r²SCAN+U run on Ba2CoO7Si2 (C2/c, monoclinic) finished: rigidity modulus = 33.4 GPa, elastic modulus = 88.5 GPa, negative ratio of transverse to axial strain = 0.32, density ρ = 4.64 g/cm3, B = 81.2 GPa, AU = 0.74
r²SCAN+rVV10 run on C18H30Br2N6O8 (P-1, triclinic) finished: energy spacing of the two uppermost valence bands = 0.00 eV
r²SCAN+rVV10 run on Er2S6SbTl3 (C2/m, monoclinic) finished: effective electron mass at 6° to the [10−1] direction = 0.16 mₑ, me* along [101] = 0.40 mₑ, electron effective mass along the b axis = 0.43 mₑ
r2SCAN run on OSbSc4Sn (Cmcm, orthorhombic) finished: real permittivity ε′ at 633 nm = 5.9, imaginary part of the relative permittivity at 633 nm = 11
r2SCAN run on RuRh6Zn (P4/mmm) finished: product of resistivity and electron mean free path along the least favourable axis = 14.4 ×10⁻¹⁶ Ω m²
r2SCAN run on CrB-type AlHf finished: single-crystal elastic constant C44 = 72.7 GPa, single-crystal elastic constant C55 = 137 GPa, single-crystal elastic constant C66 = 76.4 GPa
HSE06 run on silicon dioxide (SiO2) (P2_1/c, monoclinic) finished: calculated lowest direct bandgap = 7.50 eV, calculated electronic band gap Eg with SOC included = 7.50 eV; vs experimental value: SiO2 (P42/mnm): optical gap = 8.75 eV (single crystal, 290 K, optical absorption threshold); SiO2 (phase not stated): band gap = 9.0 eV (indirect)
r2SCAN run on Sr4BiO(PO4)3 (P21/m) finished: energy spacing of the two uppermost valence bands = 0.00 eV